Calculated properties

HfNiO₃ [#161]
functional: PBEsol
largest site-resolved magnetic moment: 1.39 μB
magnetization: 0.00 T
energetic preference for ferromagnetism over the lowest-lying alternative ordering: -65 meV per magnetic atom

VRu₂Si [#225]
functional: r²SCAN
remark: the magnetic order is undecided
largest site-resolved magnetic moment: 0.94 μB
magnetization: 0.00 T
abs(P(E_F)): 0.00 %
energetic preference for ferromagnetism over the lowest-lying alternative ordering: -3 meV per magnetic atom

Rh₂KSb₂ [#129]
functional: r²SCAN+rVV10
remark: the magnetic order is undecided
largest site-resolved magnetic moment: 0.20 μB
magnetization: 0.02 T
abs(P(E_F)): 6 %
energetic preference for ferromagnetism over the lowest-lying alternative ordering: 0.0 meV per magnetic atom

V₂Ni₉O₁₂ [#12]
functional: r²SCAN+U
largest site-resolved magnetic moment: 1.66 μB
magnetization: 0.32 T
energetic preference for ferromagnetism over the lowest-lying alternative ordering: -63 meV per magnetic atom

CoNbGe [#62]
functional: r²SCAN
remark: the magnetic order is undecided
largest site-resolved magnetic moment: 0.58 μB
magnetization: 0.00 T
abs(P(E_F)): 0.00 %
energetic preference for ferromagnetism over the lowest-lying alternative ordering: -3 meV per magnetic atom

ThCoGe [P63/mmc]
functional: r²SCAN
largest site-resolved magnetic moment: 1.00 μB
magnetization: 0.16 T
abs(P(E_F)): 51 %
energetic preference for ferromagnetism over the lowest-lying alternative ordering: 20 meV per magnetic atom

TiAu₂Te₆ [#164]
functional: r²SCAN+D4
remark: the magnetic order is undecided
largest site-resolved magnetic moment: 0.13 μB
magnetization: 0.01 T
abs(P(E_F)): 21 %
energetic preference for ferromagnetism over the lowest-lying alternative ordering: 0.0 meV per magnetic atom

MnHgTeO₆ [#149]
functional: r²SCAN
largest site-resolved magnetic moment: 2.48 μB
magnetization: 0.00 T
energetic preference for ferromagnetism over the lowest-lying alternative ordering: -3 meV per magnetic atom

MnGa15As15Se [Cm]
functional: r²SCAN
largest site-resolved magnetic moment: 4.10 μB
magnetization: 0.00 T
energetic preference for ferromagnetism over the lowest-lying alternative ordering: -2 meV per magnetic atom

lyonsite-type Mo₃Ni₂Li₂O₁₂
functional: r²SCAN+U
largest site-resolved magnetic moment: 1.69 μB
magnetization: 0.00 T
energetic preference for ferromagnetism over the lowest-lying alternative ordering: -5 meV per magnetic atom

MoLa₁₅O₁₆Se₃S₈Cl [#6]
functional: r²SCAN
remark: the magnetic order is undecided
largest site-resolved magnetic moment: 1.95 μB
magnetization: 0.05 T
energetic preference for ferromagnetism over the lowest-lying alternative ordering: -1 meV per magnetic atom

BaRuO3 [P-6m2]
functional: r²SCAN
remark: the magnetic order is undecided
largest site-resolved magnetic moment: 0.64 μB
magnetization: 0.00 T
expt.: BaRuO3 (3C cubic perovskite, Pm-3m): saturation moment per atom = 0.16 μB

V₄Ga₂O₉ [#165]
functional: HSE06
largest site-resolved magnetic moment: 1.51 μB
magnetization: 0.00 T
energetic preference for ferromagnetism over the lowest-lying alternative ordering: -12 meV per magnetic atom

Co₇GeN [#216]
functional: r²SCAN
largest site-resolved magnetic moment: 2.16 μB
magnetization: 1.22 T
abs(P(E_F)): 13 %
energetic preference for ferromagnetism over the lowest-lying alternative ordering: 28 meV per magnetic atom

Cu₂LiKSi₄O₁₀F₂ [#12]
functional: r²SCAN+U
largest site-resolved magnetic moment: 0.79 μB
magnetization: 0.00 T
energetic preference for ferromagnetism over the lowest-lying alternative ordering: -3.8 meV per magnetic atom

Co₃La₄Si₃ [#38]
functional: r²SCAN
remark: the magnetic order is undecided
largest site-resolved magnetic moment: 1.53 μB
magnetization: 0.01 T
abs(P(E_F)): 33 %
energetic preference for ferromagnetism over the lowest-lying alternative ordering: -2 meV per magnetic atom

rutile ruthenium(IV) oxide
functional: r²SCAN
largest site-resolved magnetic moment: 0.75 μB
magnetization: 0.00 T
abs(P(E_F)): 0.00 %
energetic preference for ferromagnetism over the lowest-lying alternative ordering: -30.5 meV per magnetic atom

AgTa2O6 [Pbcn]
functional: r²SCAN
largest site-resolved magnetic moment: 0.50 μB
magnetization: 0.00 T
energetic preference for ferromagnetism over the lowest-lying alternative ordering: -7 meV per magnetic atom

Ga₂Ni₅C [#65]
functional: r²SCAN
remark: the magnetic order is undecided
largest site-resolved magnetic moment: 0.07 μB
magnetization: 0.01 T
abs(P(E_F)): 1 %
energetic preference for ferromagnetism over the lowest-lying alternative ordering: 0.0 meV per magnetic atom

Fe₄Ba₇KS₁₆ [#6]
functional: r²SCAN+rVV10
largest site-resolved magnetic moment: 3.02 μB
magnetization: 0.00 T
abs(P(E_F)): 29 %
energetic preference for ferromagnetism over the lowest-lying alternative ordering: -26.7 meV per magnetic atom

Al₄Co₂YCa [#11]
functional: r²SCAN
remark: the magnetic order is undecided
largest site-resolved magnetic moment: 0.17 μB
magnetization: 0.01 T
abs(P(E_F)): 6 %
energetic preference for ferromagnetism over the lowest-lying alternative ordering: 0.2 meV per magnetic atom

V₇Nd₈SiO₃₂ [#23]
functional: r²SCAN
remark: 4f moments left out; the magnetic order is undecided
largest site-resolved magnetic moment: 0.18 μB
magnetization: 0.02 T
energetic preference for ferromagnetism over the lowest-lying alternative ordering: 0.0 meV per magnetic atom

Nd₃Cu₂TiPO₂₈S₃Te₄ [#1]
functional: r²SCAN+U
remark: 4f moments left out
largest site-resolved magnetic moment: 0.74 μB
magnetization: 0.00 T
energetic preference for ferromagnetism over the lowest-lying alternative ordering: -0.7 meV per magnetic atom

Ti3Co20B6 [Fm-3m]
functional: r²SCAN
remark: the magnetic order is undecided
largest site-resolved magnetic moment: 1.53 μB
magnetization: 0.96 T
abs(P(E_F)): 24 %
expt.: Ti3Co20B6 (phase not stated): saturation moment per atom = 0.469 μB (4.2 K, at 1.8 T)